[DFT-LDA] Al1 C2 In1 Ti4 in P-6m2 (remark: doubtful: it includes the strain energy of another functional's geometry): formation enthalpy = -0.8 eV atom⁻¹
[DFT (r2SCAN)] Cd1 Hg1 S1 Se1 in R3m: V/N = 28 Å3/atom
[MACE-MPA-0 (machine-learned potential)] Co1 F4 Mn1 in Cmm2, -1.6% uniaxial deformation along [010]: V/N = 13 Å3/atom
[DFT (PBE)] Ge3 Se4 Sn1 in Cm: direction-averaged hole mass mh (harmonic mean) = 0.409 m_e
[DFT (PBEsol)] strontium selenide in Fm-3m, constrained to the CaSe lattice: calculated direct gap Eg,dir = 2.179 eV; vs measured: unstrained SrSe (NaCl type, Fm-3m): smallest direct gap = 4.47 eV (single crystal, 2 K, direct gap at X point)
[DFT (PBE)] Pt1 Se2 Te2 V1 in Pm: largest on-site spin moment = 1.587 μ_B
[DFT (PBE)] TaNbC in P-3m1 (remark: without LO-TO splitting): highest-frequency Γ mode without LO–TO splitting = 626 cm-1
[Stillinger-Weber (force field)] zinc telluride in P3m1: V/N = 28 Å3/atom; vs measured: ZnTe (F-43m): volume = 28.22 Å³/atom (diffraction)